monoclinic Be2Li3NaS4 (Cm, monoclinic) / DFT-PBEsol / compression modulus 45 GPa
trigonal AlAg2Lu3 (P-3m1, trigonal) / PET-OMAD-S (machine-learned potential) / compression modulus 77 GPa
InAlB2N4 (I-42m) / PET-OMAD-S (machine-learned potential) / compression modulus 232 GPa
cubic InPtV6 (Pm-3, cubic) / MACE-MPA-0 (machine-learned potential) / compression modulus 160 GPa
cubic RhRuMnHf (F-43m, cubic) / DFT-PBEsol / compression modulus 202 GPa
Zr8Si3Ge (P422) / MACE-MPA-0 (machine-learned potential) / compression modulus 120 GPa
K2AgOBr (P4/mmm) / MACE-MPA-0 (machine-learned potential) / compression modulus 24 GPa
Ca2LaNbO6 (R-3) / MACE-MPA-0+D3(BJ) (machine-learned potential) / compression modulus 124 GPa
monoclinic W2VCN2 (C2, monoclinic) / DFT-PBEsol / compression modulus 394 GPa
rhombohedral MgB2GeO6 (R-3, rhombohedral) / DFT-r2SCAN / compression modulus 172 GPa
tetragonal InIr2Ta (I4/mmm, tetragonal) / PET-OMAD-S (machine-learned potential) / compression modulus 250 GPa
tetragonal GaIn2PdIr2 (I4mm, tetragonal) / PET-OMAD-S (machine-learned potential) / compression modulus 169 GPa
rhombohedral Al2GaLuSe6 (R3m, rhombohedral) / MACE-MPA-0+D3(BJ) (machine-learned potential) / compression modulus 42 GPa
orthorhombic Ga2YLa (Amm2, orthorhombic) / DFT-PBEsol / compression modulus 59 GPa
Ge7Si3 (R3m) / Tersoff (force field) / compression modulus 82 GPa
IrRhCuSi (F-43m) / DFT-PBEsol / compression modulus 271 GPa
trigonal Sr3OS2 (P-3m1, trigonal) / DFT (LDA) / compression modulus 67 GPa
cubic AuCs2Cl (Fm-3m, cubic) / DFT-PBEsol / compression modulus 16 GPa
tetragonal In3GaCu2 (P-4m2, tetragonal) / DFT-HSE06 / compression modulus 66 GPa
triclinic Sr2Li2BrCl5 (P1, triclinic) / DFT-PBEsol / compression modulus 19 GPa
orthorhombic RuIrW2 (Cmmm, orthorhombic) / PET-MAD-S 1.6 (machine-learned potential) / compression modulus 272 GPa
monoclinic Zn2CaCs2Se3S (Cm, monoclinic) / PET-OMat-S (machine-learned potential) / compression modulus 24 GPa
monoclinic AlV (P2_1/m, monoclinic) / DFT-PBEsol / compression modulus 151 GPa
monoclinic HgZn4MgSe4Te2 (Cm, monoclinic) / SevenNet-l3i5 (machine-learned potential) / compression modulus 47 GPa
NbPt3S8 (P-3m1) / rVV10 / compression modulus 47 GPa
rhombohedral Tl2LaRbBr6 (R3, rhombohedral) / MACE-MPA-0 (machine-learned potential) / compression modulus 10 GPa
tetragonal W2SrBaO8 (I-4m2, tetragonal) / PET-MAD-S 1.6 (machine-learned potential) / compression modulus 62 GPa
cubic InRuLi2 (F-43m, cubic) / HSE12 / compression modulus 83 GPa
tetragonal CdYLa2 (P4/mmm, tetragonal) / DFT-HSE06 / compression modulus 36 GPa
tetragonal HgNaKTe2 (I-4m2, tetragonal) / DFT (LDA) / compression modulus 24 GPa
cubic Zn3MgSe4 (P-43m, cubic) / WC / compression modulus 52 GPa
oP10-chromium tetraboride / PET-OMAD-S (machine-learned potential) / compression modulus 263 GPa [experiment: bulk modulus 230 GPa (powder, high-pressure X-ray diffraction)]